Simulation summary

| Formula | Space group | System | observed | Theory | Remark | Result |
|---|---|---|---|---|---|---|
| Pb2CaTe3 | C2/m | - | - | DFT-HSE06 | - | calculated electronic band gap 1.78 eV |
| MgB2GeO6 | R-3 | shear strain of +4.5% between the [1-100] and [0001] directions | - | DFT-r2SCAN | - | calculated electronic band gap 5.29 eV |
| AlCrF6 | Fm-3m | - | - | DFT-PBEsol | doubtful | directional harmonic mean hole mass ⟨1/mh*⟩⁻¹ 4.690 mₑ |
| Al3SbO7 | R3m | - | - | rSCAN | - | calculated electronic band gap 2.68 eV |
| Heusler Co2MnGe | - | (001)-plane biaxial strain: +1.6%, cell clamped out of plane | unstrained Co2MnGe (Fm-3m): saturation moment per atom = 1.27 μB (magnetisation measurement) | DFT-r2SCAN | - | net magnetic moment μ 1.26 Bohr magnetons per atom |
| Ga2ZrF8 | C2/m | at the lattice parameters of TiGa2F8 | - | DFT-PBEsol | - | directional harmonic mean hole mass ⟨1/mh*⟩⁻¹ 1.722 mₑ |
| Ag2Au5Mn | I4/mmm | - | - | SevenNet-0 (machine-learned potential) | - | lowest zone-center optical phonon frequency (negative if imaginary) 33.86 cm⁻¹ |
| C6H16B2Cl4N2 | P-1 | - | - | DFT (LDA) | - | calculated direct gap Eg,dir 5.995 eV |
| 21R-silicon carbide | - | under an applied pressure of 8 GPa | SiC (P3m1) at ambient pressure: volume = 10.34 Å³/atom (diffraction) | EDIP (force field) | - | average volume per atom 10.0 A^3/atom |
| CuLi2PS4 | I-42m | - | - | MS2 | - | calculated direct gap Eg,dir 2.288 eV |
| Au3Mn | I4/mmm | - | - | DFT-PBEsol | not the ground state | aggregate shear-wave velocity VS 1.459 km/s; Debye temperature from elastic constants 193.5 K |
| PtPd3Ta4 | Fmm2 | - | - | DFT-r2SCAN | - | ρ 15.89 g/cm3; ⟨dNN⟩ 2.793 Å; a-axis lattice constant 5.586 Å; cell length b 9.259 Å; lattice constant c 10.01 Å; average distance from the Ta site to its 12 nearest neighbors 2.844 Å |
| SnPb2S3 | Pmmn | -0.5% (001) biaxial strain | - | DFT-PBEsol | - | strain energy Es 0.686 meV per atom; average in-plane stress (tensile positive) -0.825 GPa |
| CoPt4Fe5 | Pmmm | - | - | MACE-MPA-0 (machine-learned potential) | - | bulk elastic modulus 198 GPa |
| Lu3CaSe4 | Cmmm | - | - | DFT-PBEsol | - | average DOS within approximately ±0.2 eV of the Fermi level 0.412 states/eV per atom; GH 41.54 GPa; E_Hill 106.6 GPa; Poisson's ratio (Voigt–Reuss–Hill average) 0.283; polycrystalline longitudinal sound velocity 4.072 km/s; aggregate shear-wave velocity VS 2.239 km/s |
| C18H12Br4 | P-1 | under an applied pressure of 6 GPa | - | r2SCAN+D3(BJ) | - | d_max from C to its first coordination shell 1.428 Å; volumetric strain -22.37 % |